Q: What does MACE-MPA-0 (machine-learned potential) give for Mn3PtN in P-4m2 (remark: doubtful)?
A: The formation enthalpy is -0.42 eV/atom.

Task: estimate the SevenNet-l3i5+D3(BJ) (machine-learned potential) result for HgBr2 in Cmc2_1 (pressure: 4.5 GPa).
Answer: volume per atom 26.0 A^3/atom
Measurements on HgBr2 (Cmc21) at ambient pressure find a volume of 32.73 Å³/atom (diffraction).

Task: estimate the MACE-MPA-0 (machine-learned potential) result for Nb3B2 in P4/mbm (-1.2% equibiaxial strain in (001)).
Answer: volume per atom 12.6 A^3/atom

Task: estimate the DD-r2SCANH result for CdIn2SiO6 in R-3.
Answer: theoretical band-gap energy 3.62 eV

Task: estimate the DFT-LDA result for AgCu in P4/mmm.
Answer: near-Fermi-level density of states (DOS, window half-width ≈ 0.2 eV) 0.275 states/eV per atom

Task: estimate the GGA-PBEsol result for cubic perovskite BaTiO3 ([001], [110] shear strain component = +1.5%) (remark: without LO-TO splitting).
Answer: ω_max(Γ) 474 1/cm
In the lab, unstrained BaTiO3 (P4mm) shows a highest zone-centre phonon of 515 cm⁻¹ (single crystal, Raman).

Task: estimate the HSE06 hybrid DFT result for TaCo2Cu in Fm-3m.
Answer: lowest zone-center optical phonon frequency (negative if imaginary) 186.2 1/cm

Task: estimate the r2SCAN meta-GGA result for WCu3 in Fm-3m (-2.4% equibiaxial strain in (001)) (remark: doubtful: the average over energy may be far from the value at the Fermi level itself, and can even change the other way).
Answer: near-Fermi-level density of states (DOS, window half-width ≈ 0.2 eV) 0.543 states/eV per atom

Task: estimate the GGA-PBEsol result for HfMo2VO8 in C222 (remark: not the ground state; doubtful: the cell isn't fully relaxed).
Answer: volume per atom 12.4 A^3/atom

Q: What does HSE06 hybrid DFT give for Ta4Ir5P5 in I-4?
A: The theoretical minimum direct band gap is 1.749 eV.

Q: What does vdW-DF-cx give for WSn2S5Se in Cm?
A: The near-Fermi-level density of states (DOS, window half-width ≈ 0.2 eV) is 0.237 states/eV per atom.

Task: estimate the PET-MAD-S 1.6+D3(BJ) (machine-learned potential) result for AgAu2PSe4 in I-42m.
Answer: formation enthalpy 0.03 eV/atom

Q: What does HSE06 hybrid DFT give for La in P6_3/m?
A: The theoretical band-gap energy is 0.00 eV.
Experimentally, La (fcc, Fm-3m) has a band gap of 0 eV (a metal, no gap).

Task: estimate the GGA-PBEsol result for Rb3CsAg2Bi2 in Pm (remark: without LO-TO splitting).
Answer: ω_max(Γ) 169 1/cm

Task: estimate the r2SCAN+D3(BJ) result for AgF2 in Immm.
Answer: lattice constant a 3.412 Å, lattice parameter b 4.443 Å, c-axis lattice parameter 5.438 Å, ρ 5.877 g/cm³, avg. NN distance rNN 2.119 Å and minimum first-shell coordination distance d_min of Ag 2.119 Å
In experiments on AgF2 (Pbca), the density is 5.942 g/cm³ (293 K).

Q: What does rev-vdW-DF2 give for RbCuScF6 in P312 (remark: doubtful: the average over energy may be far from the value at the Fermi level itself, and can even change the other way)?
A: The near-Fermi-level density of states (DOS, window half-width ≈ 0.2 eV) is 0.615 states/eV per atom.

Task: estimate the OFR2 result for AuPbSb in F-43m.
Answer: near-Fermi-level density of states (DOS, window half-width ≈ 0.2 eV) 0.281 states/eV per atom and ⟨vF⟩ 6.931 10⁵ m/s

Task: estimate the PET-OMAD-S (machine-learned potential) result for ZnSnAs2 in Pmm2.
Answer: volume per atom 25.0 A^3/atom
As measured, ZnSnAs2 (I-42d) has a volume of 25.04 Å³/atom (diffraction).

Q: What does WC give for Fe2PtNi5 in Cmmm (+1.5% equibiaxial strain in (001))?
A: The magnetic moment per atom is 1.20 μB per atom.

Q: What does HSE06 hybrid DFT give for CaSnS2 in P4/mmm?
A: The volume per atom is 23.9 A^3/atom.

Q: What does r2SCAN meta-GGA give for Tl2MnGeTe4 in I-42m?
A: The magnetic moment per atom is 0.00 μB per atom.

Task: estimate the PET-MAD-S 1.6+D3(BJ) (machine-learned potential) result for CI4 in I-42m (uniaxial [110] strain of +1.6%).
Answer: volume per atom 37.0 A^3/atom

Task: estimate the PET-MAD-S 1.6 (machine-learned potential) result for SrCaN4 in C2.
Answer: volume per atom 14.2 A^3/atom

Task: estimate the GGA-PBEsol result for LaLuSe3 in Pnma.
Answer: formation enthalpy -1.91 eV/atom